* cubic barium zirconium oxide, P4mm before relaxation: SevenNet-0 (machine-learned potential) E_form -3.27 eV atom⁻¹ [lab value: formation enthalpy = -1780 kJ/mol, or -3.689 eV/atom (298 K, Barin's thermochemical tables)]
* WMn3Co4P4 (space group Pm, monoclinic), +2.25% biaxial strain parallel to (100): PBE atomic volume 11.9 Å³/atom
* TaSi3Ge4 (space group P-4m2, tetragonal): PBEsol density 5.166 g/cm^3, ⟨d_NN⟩ 2.424 Å, length of lattice vector a 3.914 Å, unit cell dimension c 11.66 Å, average nearest-neighbor distance at the 4-coordinate Ta site 2.542 Å
* GdB3O6 (space group C2/c): TPSS total magnetic moment per atom 0.70 μB/atom
* MoSSe (space group P63mc, hexagonal): LDA (remark: doubtful: it includes the strain energy of another functional's geometry) energy relative to the P3m1 ordering -4.957 meV atom⁻¹
* ordered LuSb0.75P0.25 (space group Pm-3m, cubic): revTPSS (remark: doubtful) longitudinal sound velocity v_l (polycrystalline) 3.937 km/s, shear sound speed (polycrystalline) 2.336 km/s, Debye temperature from elastic wave velocities 260.7 K
* cubic potassium cadmium trifluoride: PBE atomic volume 17.9 Å³/atom [lab value: KCdF3 (Pnma): volume = 16.13 Å³/atom (diffraction)]
* HfZrSe4 (space group I-4m2): PET-OMat-S+D3(BJ) (machine-learned potential) lowest optical-branch frequency at the BZ center (negative for an imaginary mode) 37.23 cm^-1
* ScSr2TaO6 (space group Pmm2, orthorhombic): LAK (remark: doubtful) electron effective mass m* 0.60 m_e
* TiRuO4 (space group Pmn21), -0.75% uniaxial strain along [001]: MACE-MPA-0 (machine-learned potential) strain energy per atom 0.208 meV atom⁻¹, σ (uniaxial, tension positive) -0.771 GPa
* Ti5Nb3 (space group Pm, monoclinic): SevenNet-0 (machine-learned potential) E_form 0.02 eV atom⁻¹
* BaSrNbTiO6 (space group P4mm, tetragonal): PBEsol atomic volume 12.8 Å³/atom
* stannite CZSiS (space group I-42m, tetragonal): rSCAN (remark: doubtful: it includes the strain energy of another functional's geometry) E_form -0.68 eV atom⁻¹
* dihydrogen monoxide (space group P42nm, tetragonal): HSE06@PBE theoretical band gap 7.29 eV [lab value: H2O (ice, P63/mmc): optical gap = 7.4 eV (ultraviolet absorption edge)]
* PdBrI (space group R3m, rhombohedral), in the NiBrI lattice: rev-vdW-DF2 ⟨d_NN⟩ 2.699 Å, average nearest-neighbor distance at the 6-coordinate Pd site 2.711 Å
* copper magnesium tin sulfide (space group P-3m1, trigonal), at a pressure of 6 GPa: PBE electronic DOS in a window of about ±0.2 eV centered on the Fermi energy 0.468 states/eV per atom
* Ba2ZrTiO6 (space group I4mm, tetragonal), in the Pb2ZrTiO6 lattice: LDA ⟨d_NN⟩ 2.131 Å, average nearest-neighbor distance at the 8-coordinate Ba site 2.835 Å
* MnP-type chromium monoarsenide, -2.4% biaxial strain parallel to (100): SCAN total magnetic moment per atom 1.44 μB/atom [lab value: CrAs (zincblende, F-43m): saturation moment per atom = 1.5 μB (film, 300 K, epitaxial on GaAs(001), field in plane, SQUID magnetometry)]
* GeZn2O3 (space group P3m1): HSE06 theoretical band gap 1.08 eV
* ordered Mg0.75Zn0.25O (space group Pm-3m, cubic): PBEsol arithmetic mean of the Voigt and Reuss shear moduli 111.5 GPa, E_VRH 273.8 GPa, C11 288.1 GPa, C12 107.4 GPa, C44 128.3 GPa
* Mg2Cd2P2BrCl (space group C2, monoclinic): PET-OMAD-S (machine-learned potential) arithmetic mean of the Voigt and Reuss shear moduli 10.07 GPa, E_VRH 26.80 GPa, Poisson's ratio (Hill) 0.331, longitudinal sound velocity v_l (polycrystalline) 3.404 km/s, shear sound speed (polycrystalline) 1.712 km/s, Debye temperature from elastic wave velocities 190.0 K
* Ga2AsP (space group Cm): HSE06@PBE theoretical direct gap E_g,dir 1.757 eV [lab value: GaP0.5As0.5 (alloy, F-43m): smallest direct gap = 2.04 eV (polycrystal, 1e+17 carriers per cm³, 300 K, electroreflectance)]
* Ti3VC2N2 (space group Cm), -3.6% biaxial strain in the (001) plane, other dimensions held: PET-MAD-S 1.6 (machine-learned potential) strain energy per atom 56.27 meV atom⁻¹, mean biaxial stress (tension positive) -28.18 GPa
* Ag2PdO2 (space group Immm), +1.5% shear strain between [010] and [001]: optB88-vdW strain energy per atom 0.093 meV atom⁻¹, shear stress 0.138 GPa
* ScInAl2O6 (space group R3): MACE-MPA-0 (machine-learned potential) bulk modulus 189 GPa
* hexagonal nickel monoantimonide, uniaxial [0001] strain of +2%, laterally clamped: LAK electronic DOS in a window of about ±0.2 eV centered on the Fermi energy 0.462 states/eV per atom, mean Fermi velocity ⟨v_F⟩ 6.537 10⁵ m/s, strain energy per atom 3.502 meV atom⁻¹, σ (uniaxial, tension positive) 2.996 GPa
* MgSnO2 (space group Imma, orthorhombic), atomic ordering with Imma symmetry: PET-MAD-S 1.6 (machine-learned potential) atomic volume 17.9 Å³/atom
* ordered Sn0.25Si0.75O2 (space group P2/m, monoclinic), +1.6% biaxial strain parallel to (001): PBE0@PBE theoretical band gap 5.57 eV
* rock-salt strontium monoxide: PBE0 theoretical band gap 5.62 eV [lab value: band gap = 5.8 eV]
* cubic strontium titanium oxide (space group Pm-3m, cubic), uniaxially strained by -1.5% along [001]: PBEsol atomic volume 11.7 Å³/atom [lab value: unstrained SrTiO3 (Pm-3m): volume = 11.91 Å³/atom (diffraction)]
* Ca2NI (space group R-3m, rhombohedral), uniaxially strained by -3% along [11-20]: PBEsol average lateral strain 0.690 %
* MgZrTiO5 (space group Amm2), +4.5% shear strain between [100] and [010]: r2SCAN ⟨d_NN⟩ 1.960 Å, d_min(Ti–first shell) 1.809 Å, longest Ti bond length in the first coordination shell 2.172 Å